DFT results

| Crystal | Space group | System | expt. | Functional | Remark | Mean atomic volume [Å³/atom] |
|---|---|---|---|---|---|---|
| Pt2TiS3Se3 | Cm | - | - | rev-vdW-DF2 | - | 20.5 |
| Co2TiHfB6 | C2/m | 5 GPa | - | r2SCAN | - | 8.5 |
| SnGe3S4 | Pmmm | - | - | r2SCAN | - | 20.8 |
| AlNi2PtSc4 | R-3m | (0001)-plane biaxial strain: -1.5% | - | PBEsol | - | 16.6 |
| CoIr | Pm-3m | - | - | PBEsol | not the ground state | 12.3 |
| PtSeS | Pm | Pm-type order, 50% pairs of dissimilar atoms | - | HSE06+D3 | - | 20.4 |
| TiMoWO9 | P4mm | - | - | HSE06 | - | 14.0 |
| BaBiO3 | Pm-3m | at 6 GPa | BaBiO3 (C2/m) at ambient pressure: volume = 16.35 Å³/atom (diffraction) | r2SCAN | - | 16.0 |
| GeSnO4 | C2 | 5 GPa | - | r2SCAN | - | 13.8 |
| PbFeTeO6 | P-31m | - | - | r2SCAN | - | 15.0 |
| In2GeSTe2 | P3m1 | - | - | PBEsol | - | 25.6 |
| AsS2 | P6_3/mmc | - | - | LDA | - | 17.9 |
| C10H8N2S2 | P2_1/c | 1 GPa | C10H8N2S2 (P21/c) at ambient pressure: volume = 10.94 Å³/atom (153 K, diffraction) | rVV10 | - | 9.9 |
| anti-Ruddlesden–Popper Bi2Ca4O | - | (100)-plane biaxial strain: +4.5% | - | HSE06 | - | 28.5 |
| Al6PtRh5 | Cmmm | - | - | SevenNet-l3i5 (machine-learned potential) | - | 13.8 |
| BiAg6SbTe4Se4 | P1 | - | - | r2SCAN | - | 30.6 |